DFT results

RaIn2Po4 (I422) by DFT (r2SCAN) -> magnetic moment per atom 0.00 μB per atom
KLi(N3)2 (C2/m) by DFT (r2SCAN) -> calculated smallest valence-to-conduction band separation at the same k-point 4.76 eV
alpha-SrMnO3 (P6_3/mmc) by r2SCAN+U -> volume per atom 11.7 Å³ per atom; vs measured: volume = 11.64 Å³/atom (diffraction)
GeVCl4 (I212121) by r2SCAN+U -> maximum local magnetic moment 2.49 Bohr magnetons, magnetization 0.00 T, min(E_non-FM) − E_FM -11.2 meV per magnetic atom
cesium mercury zinc fluoride (Cs2HgZnF6) (Fm-3m) by DFT (r2SCAN) -> volume per atom 16.9 Å³ per atom
weissbergite (TlSbS2) (P-1) by DFT (r2SCAN) -> calculated smallest valence-to-conduction band separation at the same k-point 1.75 eV; vs measured: smallest direct gap = 1.69 eV (300 K, reflectivity)
GaWCl6 (P21/m) by r2SCAN+U+rVV10 -> maximum local magnetic moment 1.89 Bohr magnetons, magnetization 0.00 T, min(E_non-FM) − E_FM -48 meV per magnetic atom
thallium zinc fluoride (Tl2ZnF4) (I4/mmm) by hybrid DFT (HSE06) -> calculated smallest valence-to-conduction band separation at the same k-point 4.93 eV, ρ 7.42 g/cm³, ΔE vs. competing phases -5 meV atom⁻¹
copper silver gold silicide (Cu3Ag2AuSi) (R-3m) by DFT (r2SCAN) -> G 34 GPa, Young modulus 94 GPa
sodium silver arsenide (Na5AgAs2) (R-3m) by DFT (r2SCAN) -> magnetic moment per atom 0.00 μB per atom
rubidium bismuth fluoride (RbBi2F7) (Pmmn) by hybrid DFT (HSE06) -> calculated smallest valence-to-conduction band separation at the same k-point 6.20 eV
silver palladium chloride (Ag2PdCl6) (R-3) by r2SCAN+rVV10 -> calculated smallest valence-to-conduction band separation at the same k-point 1.05 eV
K2CrBr4F (P4/mmm) by r2SCAN+U -> ρ 3.36 g/cm³, ΔE vs. competing phases -4 meV atom⁻¹
Ca5Mn4O10 (C2/m) by r2SCAN+U -> formation energy per atom -2.65 eV/atom
strontium iridium boride (SrIr4B4) (P4_2/n) by DFT (r2SCAN) -> ρ 12.75 g/cm³, ΔE vs. competing phases -10 meV atom⁻¹, atomisation energy per atom 6.65 eV/atom, total density of states (TDOS) at E_F 0.51 per eV per atom
GdHS (P63/mmc) by DFT (r2SCAN) -> maximum local magnetic moment 6.84 Bohr magnetons, magnetization 0.00 T, min(E_non-FM) − E_FM -8 meV per magnetic atom